First-principles data

willemite-II N₄Si₃ by LDA (remark: doubtful: it includes the strain energy of another functional's geometry) → energy of formation -1.40 eV per atom [experiment: N4Si3 (P63): formation enthalpy = -828 kJ/mol (powder, 298.15 K, fluorine combustion calorimetry)]
tetragonal MgO₁₀Sr₄Ti₃ (#119) by GGA-PBE (remark: doubtful: it includes the strain energy of another functional's geometry) → energy of formation -2.75 eV per atom
Pb3ZrNb2O9 (Cmm2) by GGA-PBE → energy of formation -2.14 eV per atom
monoclinic Ge₄Si₄Ti₃Zr (#5) by GGA-PBEsol → energy of formation -0.58 eV per atom
In4GaP5 (Imm2) by GGA-PBEsol → energy of formation -0.23 eV per atom
trigonal O₂Ti (#152) by rSCAN → energy of formation -3.18 eV per atom [experiment: O2Ti (rutile, P42/mnm): formation enthalpy = -944.75 kJ/mol (298.15 K, oxygen combustion calorimetry)]
rhombohedral Pb₂Pd₂ScTa (#160) by BLYP → energy of formation -0.27 eV per atom
Sr2HfNbO6 (P4/mmm) by GGA-PBEsol → energy of formation -3.20 eV per atom